First-principles data

With r2SCAN+rVV10, we obtain for Cs2KAuF6 in I4/mmm a formation energy of -2.36 eV per atom.

With r2SCAN+U+rVV10, we obtain for CsTi2Cl7 in I41/amd a calculated band gap of 1.92 eV.

Calculations on monoclinic AgBr₂ in C2/m with HSEsol yield a volume of 29.8 Å³ per atom.

With the learned potential PET-OMATPES, at its own relaxed structure and not DFT's, we obtain for tetragonal BaPaUO₆ in P4/nmm a volume in a learned potential, at its own relaxed structure of 17.83 Å³ per atom, a formation energy in a learned potential, at its own relaxed structures of -3.676 eV per atom and an energy above rivals in a learned potential, at its own relaxed structures of 23 meV per atom.

With r2SCAN+rVV10, we obtain for rhombohedral NaMg₄Sb₃ in R-3m (no spin) a volume of 27.9 Å³ per atom.

With PBE, we obtain for TiMo4B15 in P-62m a volume of 8.2 Å³ per atom.

With r2SCAN, we obtain for Ba2SmCu3O6 in P4/mmm (remark: 4f moments left out) a net magnetic moment of 0.00 μB per atom.

Calculations on cubic Tl₃TaTe₄ in I-43m with PBEsol, harmonic yield a lowest optical phonon at Γ (negative if imaginary) by PBEsol of 22 cm⁻¹, a highest phonon at Γ without the LO shift by PBEsol of 218 cm⁻¹, a lowest phonon among the waves that double the cell (negative if imaginary) by PBEsol of 3 cm⁻¹, a most imaginary phonon (negative, or 0 if there is none) by PBEsol of 0 cm⁻¹, a top of the phonon spectrum by PBEsol of 221 cm⁻¹ and a mean phonon frequency by PBEsol of 74 cm⁻¹.

With r2SCAN, we obtain for tetragonal Fe₄BeB in I422 a largest atomic moment of 2.62 μB, a magnetisation of 1.98 T, a size of the spin polarisation at Fermi level of 40 % and a lead of parallel spins over the best other order of 176 meV per magnetic atom.

With r2SCAN+rVV10 fit to orders, Monte Carlo, we obtain for monoclinic Sr₂Fe₂O₅ in C2/c (transition: Néel) a Néel temperature by the fit to orders of 915 K. In experiments on Sr2Fe2O5 (brownmillerite, Ima2), the Néel temperature is 700 K (approximate).

With r2SCAN, we obtain for rhombohedral Lu₂Co₁₅Zn₂ in R-3m a net magnetic moment of 1.29 μB per atom.

With PBE, we obtain for orthorhombic chromium vanadate a volume of 11.8 Å³ per atom. Experimentally, CrVO4 (Cmcm) has a volume of 11.38 Å³/atom (diffraction).

Calculations on orthorhombic TlAgS in Pnma with r2SCAN yield a density of 7.84 g/cm³ and a cohesive energy of 2.92 eV/atom.

Calculations on trigonal LiSnSbSe₃ in P3m1 with r2SCAN+rVV10 yield a net magnetic moment of 0.00 μB per atom.

With r2SCAN+rVV10, we obtain for P2BrCl7 in P21 a volume of 27.9 Å³ per atom.

Calculations on cubic V₃Ni₄Sb₄ in P-43m with r2SCAN+rVV10 yield a formation energy of -0.21 eV per atom.

With r2SCAN, we obtain for monoclinic LuSc₃Mn₄Si₄ in Pm a net magnetic moment of 0.00 μB per atom.

Calculations on monoclinic Zn(OH)₂·2H₂O in C2 (compare: mixture) with LDA yield a calculated band gap in LDA of 3.64 eV.

Calculations on tetragonal Na₂Ba₂OTe₂ in I4/mmm with HSE06 yield a calculated least direct gap of 2.59 eV.

With r2SCAN, we obtain for Mg3WO6 in R3 a density of 5.58 g/cm³, an energy above competing phases of 20 meV/atom and a cohesive energy of 5.78 eV/atom.

Calculations on orthorhombic CuFe₃Cr₂S₈ in Imm2 with r2SCAN yield a volume of 17.4 Å³ per atom.

Calculations on tetragonal spinel manganese(II,III) oxide with r2SCAN yield a volume of 11.1 Å³ per atom. In experiments on it, the volume is 11.16 Å³/atom (diffraction).

With r2SCAN, we obtain for tetragonal Ta₄Re₃Si in I4/mcm a volume of 16.1 Å³ per atom.

With r2SCAN, we obtain for hexagonal Li₂FeN in P6/mmm a largest atomic moment of 2.38 μB, a magnetisation of 0.00 T, a size of the spin polarisation at Fermi level of 0.0 % and a lead of parallel spins over the best other order of -263 meV per magnetic atom.